{"formula": "Rh2PtGe", "sg": "Cmcm", "xc": "HSE06", "computed band gap [eV]": 0.00}
{"formula": "Li4BiSc3S8", "sg": "R-3m", "xc": "HSE06", "computed band gap [eV]": 2.34}
{"formula": "Y2AuAl", "sg": "P4/mmm", "xc": "r2SCAN", "computed band gap [eV]": 0.00}
{"formula": "CeIr2", "sg": "Fd-3m", "xc": "r2SCAN", "computed band gap [eV]": 0.00, "lab value": "band gap = 0 eV (a metal, no gap)"}
{"formula": "AgGaPoSe", "sg": "I2_12_12_1", "xc": "r2SCAN+rVV10", "computed band gap [eV]": 0.31}
{"formula": "BaMgHF3", "sg": "Cmcm", "xc": "r2SCAN", "computed band gap [eV]": 5.34}
{"formula": "NbW2Se2S4", "sg": "R3m", "xc": "r2SCAN+rVV10", "computed band gap [eV]": 0.00}
{"formula": "K4Be3O5", "sg": "C2/c", "xc": "HSE06", "computed band gap [eV]": 4.86}